First-principles data

crystal  space group  theory  mean atomic volume [A^3/atom]  expt.
LiBiF6  R-3  r2SCAN  13.2  volume 13.55 Å³/atom (diffraction)
In2TiBr6  R-3, rhombohedral  r2SCAN+rVV10  29.7  -
AgF3  R-3c, rhombohedral  r2SCAN  15.2  -
OsB  P-6m2, hexagonal  PBE  10.4  -
ordered TiNI0.5Cl0.5  P2/c, monoclinic  r2SCAN+rVV10  19.6  -
Ba2Ca3Fe2H13  R3m, rhombohedral  r2SCAN  12.8  -
CaHg2  I4/mmm, tetragonal  r2SCAN  25.0  -
ThNiAl2Si  I4mm, tetragonal  r2SCAN  17.7  -